compound & symmetry & system & theory & remark & result & lab value \\
\hline
Eu2O2(SO4) & C2/c & - & RPBE & - & a-axis lattice constant 13.999 Å; b 4.316 Å; lattice constant c 8.414 Å; interaxial angle β 107.99 degrees & - \\
Ni2Si & Pnma, #62 & - & optB86b-vdW & - & a-axis lattice constant 4.993 Å; b 3.719 Å; lattice constant c 7.034 Å & a = 7.061, b = 4.992, c = 3.741 Å (orthorhombic Co2Si-type, 300 K, Pbnm setting, powder x-ray diffraction, on the paper's own axes) \\
YCd4O10B3 & Cm, #8 & - & vdW-DF3-opt2 & - & volume 11.9 Å³/atom & volume 11.94 Å³/atom (293 K, diffraction) \\
antifluorite Na2O & - & - & revPBE+D3 & - & volume 13.7 Å³/atom & volume 14.25 Å³/atom (diffraction) \\
Pr2Te4O11 & C2/c, #15 & on the r2SCAN structure & r²SCANh & 4f levels left out & calculated band gap 4.57 eV & - \\
europium iron garnet (Fe5Eu3O12) & - & - & r²SCAN+D3 & - & volume 12.1 Å³/atom & volume 12.20 Å³/atom (diffraction) \\
WAg2O4 & Pnn2, #34 & - & rev-vdW-DF2 & - & volume 13.7 Å³/atom & - \\
FeB-type NiY & - & - & r2SCAN & - & formation enthalpy -0.37 eV atom⁻¹ & - \\